Calculated properties

Calculations on InAlPb2 (P4/mmm) with DFT-LDA yield a density of states within about 0.2 eV of the Fermi level of 0.428 states/eV per atom and a mean Fermi velocity of 10.76 10⁵ m/s.

Calculations on KTlTeSe4 (Cm) (+2.4% biaxial strain in the (001) plane, other dimensions held) with DFT (PBEsol) yield a lowest optical phonon at the zone centre (negative if imaginary) of 27.24 cm⁻¹.

With mTASK, we obtain for MgTl2Se4 (R-3m) a hole mass (harmonic mean over directions) of 1.885 m_e.

With r²SCAN+SOC, we obtain for As2GaIn2Sb (P-3m1) (+3.38% shear strain between [0001] and [1-100]) a density of states within about 0.2 eV of the Fermi level of 0.427 states/eV per atom, an energy relative to the unstrained cell of 3.012 meV/atom and a shear stress of 1.277 GPa.

With PET-OMat-S (machine-learned potential), we obtain for MgO6Pd3 (Cmmm) a volume of 11 Å³/atom.

Calculations on GeN4PbSi (Imma) (on the lattice of SnGeSiN4) with HSE06 hybrid DFT yield a calculated band gap of 1.5 eV.

With MS0, we obtain for AgBr2Li3 (I4/mmm) an energy of formation of -1.0 eV/atom.

Calculations on Be2CdSe5Zn2 (R3m) with SevenNet-l3i5 (machine-learned potential) yield a volume of 22 Å³/atom.

With HSE06 hybrid DFT, we obtain for F6LuZr (Fm-3m) an energy of formation of -3.8 eV/atom.

Calculations on CaGa2S3Se (P1) with r2SCAN meta-GGA (remark: without LO-TO splitting) yield a top optical phonon of 376 cm-1.

With HSE06 hybrid DFT, we obtain for Ni2Si2TaTi (Amm2) (remark: without LO-TO splitting) a top optical phonon of 418 cm-1.

Experimentally, Ge3N4 (Fd-3m) has a highest zone-centre phonon of 856 cm⁻¹ (powder, Raman spectroscopy). Calculations on gamma-Ge3N4 with r²SCAN+D3(BJ)-ATM (remark: without LO-TO splitting) yield a top optical phonon of 862 cm-1.

Calculations on LaNiPtSn (R3m) with HSE06 hybrid DFT yield an energy of formation of -0.8 eV/atom.

With DFT-LDA, we obtain for CoPt2Cu (P4/mmm) a net moment of 0.6 μB/atom.

With r2SCAN meta-GGA, we obtain for ordered LiAl0.5In0.5Se2 (I-4) a lowest optical phonon at the zone centre (negative if imaginary) of 72.15 cm⁻¹, a mean electronic relative permittivity of 4.976, a long-wavelength refractive index (mean over directions) of 2.231 and a birefringence (extraordinary less ordinary index) of 0.064.

Calculations on AgTi (Cmme) (on the lattice of MgTi) with r2SCAN meta-GGA yield a density of states within about 0.2 eV of the Fermi level of 0.824 states/eV per atom, a mean Fermi velocity of 2.455 10⁵ m/s, a Drude plasma energy (mean over directions) of 4.134 eV and a resistivity times mean free path, ρλ (mean over directions) of 13.70 10⁻¹⁶ Ω m².

With SevenNet-l3i5 (machine-learned potential), we obtain for La2Pt3Si (Pmm2) a volume of 23 Å³/atom.

With DFT-LDA, we obtain for Pt5Rh (Cmmm) (+1.5% biaxial strain in the (010) plane) a density of states within about 0.2 eV of the Fermi level of 1.899 states/eV per atom.

With HSEsol, we obtain for SnSi2 (P2/m) a calculated band gap of 0.4 eV.

Calculations on F6Tl2Zr (P-3m1) (+3% biaxial strain in the (0001) plane) with SevenNet-l3i5 (machine-learned potential) yield a volume of 20 Å³/atom.

Calculations on FeLiSSe (I212121) with DFT (PBEsol) (remark: not the ground state; doubtful) yield a density of states within about 0.2 eV of the Fermi level of 0.780 states/eV per atom, a shear modulus (Hill average) of 8.17 GPa, a Young's modulus (Hill average) of 23.16 GPa, a Poisson's ratio (Hill average) of 0.417, a longitudinal speed of sound in a polycrystal of 3.875 km/s and a transverse speed of sound in a polycrystal of 1.462 km/s.

Calculations on ordered NbW0.25Mo0.75 (P4/mmm) with PET-MAD-S 1.6 (machine-learned potential) yield a shear modulus (Hill average) of 60.68 GPa, a Young's modulus (Hill average) of 160.7 GPa, an elastic constant C11 of 256.9 GPa, an elastic constant C12 of 97.96 GPa, an elastic constant C13 of 99.56 GPa and an elastic constant C33 of 259.8 GPa.

With r2SCAN meta-GGA, we obtain for Br4LiRu (I-4) an energy of formation of -0.7 eV/atom.

With HSE06 hybrid DFT, we obtain for K2Li2Se4Ti (C2/m) a lowest optical phonon at the zone centre (negative if imaginary) of -84.15 cm⁻¹.